First-principles data

Within PBEsol, InAl4GaAs6 in P3m1 is found to have a mass per unit volume of 4.331 g/cm³, an avg. NN distance r_NN of 2.474 angstrom, a lattice constant a of 4.051 angstrom, an average bond length from Ga to its 4 closest atoms of 2.473 angstrom and an average bond length from Al to its 4 closest atoms of 2.471 angstrom. Within PBEsol, Hf3SnGe2Si2O16 in P1 is found to have a mass per unit volume of 3.526 g/cm³, an avg. NN distance r_NN of 1.725 angstrom, a lattice constant a of 8.088 angstrom, a length of lattice vector b of 8.093 angstrom, a length of lattice vector c of 9.815 angstrom and an average bond length from Sn to its 4 closest atoms of 1.937 angstrom. Within r²SCAN, Cs3TlSn2Cl12 in P-4m2 is found to have a mass per unit volume of 3.777 g/cm³, an avg. NN distance r_NN of 2.717 angstrom, a lattice constant a of 7.333 angstrom, a length of lattice vector c of 10.35 angstrom, an average bond length from Tl to its 12 closest atoms of 3.629 angstrom and an average bond length from Cs to its 12 closest atoms of 3.680 angstrom. ordered SrTe0.25S0.75 in Pm-3m was studied in PBEsol, where its mass per unit volume equals 4.082 g/cm³, its avg. NN distance r_NN equals 3.079 angstrom, its lattice constant a equals 6.159 angstrom, its average bond length from Te to its 6 closest atoms equals 3.079 angstrom and its average bond length from S to its 6 closest atoms equals 3.079 angstrom. Within PBE, TeSe3O12 in P-1 is found to have a mass per unit volume of 5.280 g/cm³, an avg. NN distance r_NN of 1.841 angstrom, a lattice constant a of 4.912 angstrom, a length of lattice vector b of 5.035 angstrom, a length of lattice vector c of 7.076 angstrom and an average bond length from Te to its 6 closest atoms of 1.950 angstrom. Measurements on Mo3Re (Pm-3n) find a = 5.018 Å (β-W type, at 22.3 at.% Re). Within PBEsol, A15 Mo3Re is found to have a mass per unit volume of 12.86 g/cm³, an avg. NN distance r_NN of 2.556 angstrom, a lattice constant a of 4.966 angstrom and an average bond length from Mo to its 14 closest atoms of 2.886 angstrom. Within PBEsol, NaTa2O6 in Fd-3m is found to have a mass per unit volume of 5.600 g/cm³, an avg. NN distance r_NN of 2.110 angstrom, a lattice constant a of 10.45 angstrom and an average bond length from Na to its 6 closest atoms of 3.236 angstrom. Within PBE, ordered Rb0.5Na0.5MgF3 in P4/mmm is found to have a mass per unit volume of 3.425 g/cm³, an avg. NN distance r_NN of 2.179 angstrom, an average bond length from Rb to its 12 closest atoms of 2.884 angstrom and an average bond length from Na to its 12 closest atoms of 2.823 angstrom. SiGeAs2O in P21 was studied in PBEsol, where its mass per unit volume equals 4.355 g/cm³, its avg. NN distance r_NN equals 1.982 angstrom, its lattice constant a equals 6.038 angstrom, its length of lattice vector b equals 6.092 angstrom, its length of lattice vector c equals 6.242 angstrom and its lattice angle β of the conventional cell equals 117.7 deg. Mg8S3O5 in C2 was studied in LDA, where its mass per unit volume equals 2.486 g/cm³, its avg. NN distance r_NN equals 2.043 angstrom, its lattice constant a equals 11.07 angstrom, its length of lattice vector b equals 8.257 angstrom, its length of lattice vector c equals 6.962 angstrom and its lattice angle β of the conventional cell equals 128.9 deg. NaLi3Al4O8 in C2 was studied in PBEsol, where its mass per unit volume equals 2.622 g/cm³, its avg. NN distance r_NN equals 1.831 angstrom, its lattice constant a equals 7.272 angstrom, its length of lattice vector b equals 7.508 angstrom, its length of lattice vector c equals 6.491 angstrom and its lattice angle β of the conventional cell equals 90.31 deg. NbW3 in Fm-3m was studied in PBE, where its mass per unit volume equals 16.19 g/cm³, its avg. NN distance r_NN equals 2.779 angstrom, its lattice constant a equals 6.418 angstrom, its average bond length from Nb to its 8 closest atoms equals 2.779 angstrom and its average bond length from W to its 8 closest atoms equals 2.779 angstrom. TaW2MoS8 in P1 was studied in PBE+D3(BJ), where its mass per unit volume equals 7.142 g/cm³, its avg. NN distance r_NN equals 2.408 angstrom, its lattice constant a equals 5.543 angstrom, its length of lattice vector b equals 6.402 angstrom, its length of lattice vector c equals 6.967 angstrom and its average bond length from W to its 6 closest atoms equals 2.407 angstrom. Within r²SCAN, Ga4As3N in P-43m is found to have a mass per unit volume of 5.538 g/cm³, an avg. NN distance r_NN of 2.204 angstrom, a lattice constant a of 5.374 angstrom, an average bond length from N to its 4 closest atoms of 2.072 angstrom and an average bond length from As to its 4 closest atoms of 2.424 angstrom. Within PBEsol, Fe3Ru in Pm-3m (remark: doubtful) is found to have a mass per unit volume of 10.33 g/cm³, an avg. NN distance r_NN of 2.481 angstrom, a lattice constant a of 3.509 angstrom, an average bond length from Ru to its 12 closest atoms of 2.481 angstrom and an average bond length from Fe to its 12 closest atoms of 2.481 angstrom. Within PBEsol, ordered Si1.5Ge0.5C in Cm is found to have a mass per unit volume of 3.768 g/cm³, an avg. NN distance r_NN of 1.994 angstrom, an average bond length from Ge to its 4 closest atoms of 2.225 angstrom and an average bond length from C to its 4 closest atoms of 1.941 angstrom. Within r²SCAN, In3Ga2AlN6 in Cm is found to have a mass per unit volume of 6.261 g/cm³, an avg. NN distance r_NN of 1.977 angstrom, a lattice constant a of 5.816 angstrom, a length of lattice vector b of 10.05 angstrom, a length of lattice vector c of 5.397 angstrom and a lattice angle β of the conventional cell of 90.05 deg. Within PBEsol, LaLuTa2O8 in P2 is found to have a mass per unit volume of 8.753 g/cm³, an avg. NN distance r_NN of 1.989 angstrom, a lattice constant a of 5.172 angstrom, a length of lattice vector b of 5.548 angstrom, a length of lattice vector c of 5.351 angstrom and a lattice angle β of the conventional cell of 96.73 deg. As measured, MnS (Fm-3m) has a density of 3990 kg/m³ (298 K). MnS in I4/mmm was studied in PBEsol, where its mass per unit volume equals 4.771 g/cm³, its avg. NN distance r_NN equals 2.472 angstrom and its average bond length from Mn to its 6 closest atoms equals 2.474 angstrom. PbSi2 in P-6m2 was studied in PBE, where its mass per unit volume equals 5.427 g/cm³, its avg. NN distance r_NN equals 2.483 angstrom, its lattice constant a equals 4.201 angstrom, its length of lattice vector c equals 21.09 angstrom and its average bond length from Si to its 4 closest atoms equals 2.548 angstrom. Within PBEsol, Au2Ag3Pd3In2 in Pm is found to have a mass per unit volume of 12.38 g/cm³, an avg. NN distance r_NN of 2.761 angstrom, a lattice constant a of 5.013 angstrom, a length of lattice vector b of 3.032 angstrom, a length of lattice vector c of 11.26 angstrom and a lattice angle β of the conventional cell of 96.88 deg. Within PBE, ordered CuIn0.25Ga0.25Al0.5O2 in P2/m is found to have a mass per unit volume of 5.583 g/cm³, an avg. NN distance r_NN of 1.907 angstrom, a lattice constant a of 5.313 angstrom, a length of lattice vector b of 3.020 angstrom, a length of lattice vector c of 11.51 angstrom and a lattice angle β of the conventional cell of 90.28 deg. Ga4PNAs2 in Pm was studied in PBE, where its mass per unit volume equals 4.968 g/cm³, its avg. NN distance r_NN equals 2.215 angstrom, its lattice constant a equals 6.599 angstrom, its length of lattice vector b equals 3.820 angstrom, its length of lattice vector c equals 6.652 angstrom and its lattice angle β of the conventional cell equals 109.2 deg. Within PBE, ordered In0.75Al0.125Ga0.125N in Cm is found to have a mass per unit volume of 6.349 g/cm³, an avg. NN distance r_NN of 2.050 angstrom, a lattice constant a of 11.25 angstrom, a length of lattice vector b of 6.923 angstrom, a length of lattice vector c of 8.237 angstrom and a lattice angle β of the conventional cell of 132.9 deg. Within PBEsol, SnGe3O8 in Pmmm is found to have a mass per unit volume of 6.334 g/cm³, an avg. NN distance r_NN of 1.908 angstrom, a lattice constant a of 2.974 angstrom, a length of lattice vector b of 6.377 angstrom, a length of lattice vector c of 6.423 angstrom and an average bond length from Ge to its 6 closest atoms of 1.922 angstrom. Within PBEsol, BaSrScTaO6 in F-43m is found to have a mass per unit volume of 6.706 g/cm³, an avg. NN distance r_NN of 2.177 angstrom, a lattice constant a of 8.151 angstrom, an average bond length from Ba to its 12 closest atoms of 2.882 angstrom and an average bond length from Sr to its 12 closest atoms of 2.882 angstrom. Within r²SCAN, TiSnSiO6 in P1 is found to have a mass per unit volume of 3.676 g/cm³, an avg. NN distance r_NN of 1.711 angstrom, a lattice constant a of 5.193 angstrom, a length of lattice vector b of 5.260 angstrom, a length of lattice vector c of 5.314 angstrom and an average bond length from Si to its 4 closest atoms of 1.631 angstrom. In the lab, Mo3Pt (Pm-3n) shows a = 4.987 Å (diffraction). A15 Mo3Pt in Pm-3n was studied in PBEsol, where its mass per unit volume equals 13.16 g/cm³, its avg. NN distance r_NN equals 2.552 angstrom, its lattice constant a equals 4.957 angstrom and its average bond length from Pt to its 12 closest atoms equals 2.771 angstrom. La4Hf3O12 in R-3 was studied in PBEsol, where its mass per unit volume equals 8.361 g/cm³, its avg. NN distance r_NN equals 2.131 angstrom, its lattice constant a equals 5.777 angstrom, its length of lattice vector c equals 26.45 angstrom and its average bond length from Hf to its 6 closest atoms equals 2.084 angstrom. Within r2SCAN+D3(BJ), Rb2SeBr3Cl3 in R-3m is found to have a mass per unit volume of 3.675 g/cm³, an avg. NN distance r_NN of 2.711 angstrom, a lattice constant a of 7.264 angstrom, a length of lattice vector c of 35.36 angstrom and an average bond length from Rb to its 9 closest atoms of 3.589 angstrom. Within PBE, CoNi3Si8 in Pm-3m is found to have a mass per unit volume of 4.825 g/cm³, an avg. NN distance r_NN of 2.330 angstrom, a lattice constant a of 5.409 angstrom, an average bond length from Ni to its 8 closest atoms of 2.348 angstrom and an average bond length from Co to its 8 closest atoms of 2.323 angstrom. Within r²SCAN, Th8Cd3Cu in P422 is found to have a mass per unit volume of 10.89 g/cm³, an avg. NN distance r_NN of 3.083 angstrom, an average bond length from Cu to its 10 closest atoms of 3.139 angstrom and an average bond length from Cd to its 10 closest atoms of 3.199 angstrom.